[HSE06] Ca2SnSe4 in Pnma, orthorhombic: computed least direct gap = 2.67 eV, computed band gap with spin-orbit coupling = 2.54 eV
[HSE06] Mg2CdTe3 in Cc, monoclinic: computed least direct gap = 2.64 eV, density = 4.39 g/cm³, energy above competing phases = 3 meV/atom
[HSE06] chalcopyrite-type zinc germanium phosphide: computed least direct gap = 2.04 eV, computed band gap with spin-orbit coupling = 1.87 eV; vs measured: smallest direct gap = 2.34 eV (300 K, reflectance spectra), band gap = 2.2 eV
[HSE06] Sr3Rh(CN)3 in P6_3/m, hexagonal: computed least direct gap = 1.81 eV, computed band gap with spin-orbit coupling = 1.44 eV
[HSE06] Ba2MgUO6 in Fm-3m, cubic: computed least direct gap = 3.95 eV, computed band gap with spin-orbit coupling = 3.63 eV
[HSE06] ZnMnGeO4 in R-3: computed least direct gap = 3.23 eV, density = 4.36 g/cm³, energy above competing phases = -12 meV/atom
[HSE06] Cu2HgIn2S5 in Cm: computed least direct gap = 0.78 eV, computed band gap with spin-orbit coupling = 0.77 eV
[HSE06] Sr5Nb4O15 in P-3c1, trigonal: computed least direct gap = 4.50 eV, computed band gap with spin-orbit coupling = 4.46 eV, density = 5.48 g/cm³, energy above competing phases = -5 meV/atom; vs measured: band gap = 4.04 eV (powder, diffuse reflectance onset), optical gap = 4.04 eV (at an unstated temperature, from the onset of diffuse reflectance, on a powder); Sr5Nb4O15 (phase not stated): density = 5.49 g/cm³ (from XRD lattice parameters)
[HSE06] M'-yttrium tantalate in P2/c, monoclinic: computed least direct gap = 6.11 eV; vs measured: YTaO4 (C2/c): band gap = 5.0 eV (transmittance)
[HSE06+D3] BiTeCl (bismuth tellurochloride) in P6_3mc, hexagonal: computed least direct gap = 1.71 eV, computed band gap with spin-orbit coupling = 0.66 eV, density = 6.61 g/cm³, energy above competing phases = 1 meV/atom; vs measured: band gap = 0.7 eV (polar hexagonal layered, optical spectroscopy)
[HSE06] chalcopyrite lithium aluminum telluride: computed least direct gap = 3.12 eV, density = 4.00 g/cm³, energy above competing phases = -54 meV/atom
[r²SCAN] Ca2PF in P3m1, trigonal: computed least direct gap = 1.52 eV
[HSE06] fresnoite (Ba2TiSi2O8): computed least direct gap = 5.93 eV
[PBE0] orthorhombic lutetium molybdate: computed least direct gap = 6.43 eV, computed band gap with spin-orbit coupling = 6.38 eV, density = 4.00 g/cm³, energy above competing phases = -55 meV/atom
[HSE06] DyPaO4 in I4_1/amd, tetragonal (remark: 4f levels left out): computed least direct gap = 4.66 eV, computed band gap with spin-orbit coupling = 4.33 eV
[r2SCAN+U] Mg2Cr3O8 in P6_3mc, hexagonal: computed least direct gap = 0.64 eV
[r²SCAN] SrPbGeO4 in P212121: computed least direct gap = 4.10 eV
[HSE06] Ac2MnO5 in Pnma: computed least direct gap = 4.02 eV
[HSE06] KTi3NbO9 in Pmn2_1, orthorhombic: computed least direct gap = 4.37 eV, computed band gap with spin-orbit coupling = 4.16 eV
[HSE06] cristobalite-type boron arsenate: computed least direct gap = 7.26 eV
[HSE06] 6H-BTO: computed least direct gap = 3.36 eV, density = 5.92 g/cm³, energy above competing phases = 5 meV/atom; vs measured: density = 5.806 g/cm³ (hexagonal); BaTiO3 (P4mm): smallest direct gap = 3.05 eV (298 K, optical absorption)
[HSE06] SrCaGe in Pnma: computed least direct gap = 0.87 eV, computed band gap with spin-orbit coupling = 0.85 eV, density = 3.59 g/cm³, energy above competing phases = -31 meV/atom
[HSE06] thortveitite-type indium disilicate: computed least direct gap = 4.79 eV, computed band gap with spin-orbit coupling = 4.72 eV
[HSE06] Cs2KSbCl6 in Fm-3m, cubic: computed least direct gap = 4.20 eV, computed band gap with spin-orbit coupling = 4.05 eV